First-principles data

Formula  Space group  System  Functional  Result  observed
As₃Ga₅Te₃  Cm  neutral gallium vacancy  r2SCAN  vacancy-induced change in total magnetic moment 0.00 μB  -
bcc iron  -  (110) slab, slab: large  RPBE  RPBE adsorption energy of O -0.719 eV  -
Sr16Ge15RuO48  Fm-3m  -  r2SCANh  density 6.36 g/cm^3; E_compound − E_competing phases 79 meV atom⁻¹  -
Au₅Ba  P6/mmm  -  r2SCAN  ΔHf -0.5 eV atom⁻¹  -
SrSiN2  P21/c  -  HSE06  calculated min. direct gap 4.22 eV; calculated Eg (with SOC) 4.08 eV  band gap 4.2 eV (powder, diffuse reflectance), optical gap 4.2 eV (roughly, at an unstated temperature)
As₂Ca₃Pd  Pnma  -  r2SCAN+rVV10  cell volume per atom 24 Å³/atom  -
CaI₄Mn  C2/m  -  r2SCAN+rVV10  compression modulus 16 GPa  -
AuIK₂  I4₁/amd  -  r2SCAN+rVV10  compression modulus 14 GPa  -